cubic Au7Ir in Fm-3m | PBEsol | volume 16.8 A^3/atom
Li2O in Pnma, +1.5% uniaxial strain along [001], other dimensions held | LDA | theoretical band gap 5.61 eV [measured: unstrained Li2O (Fm-3m): optical gap = 6.6 eV (optical absorption)]
tetragonal GePtSi in P4_2/mmc | TM (remark: doubtful: it includes the strain energy of another functional's geometry) | configurational energy (P4/nmm ordering taken as zero) 39.32 meV per atom
monoclinic C7H5BrO2 in P2_1 | rVV10 | theoretical band gap 2.17 eV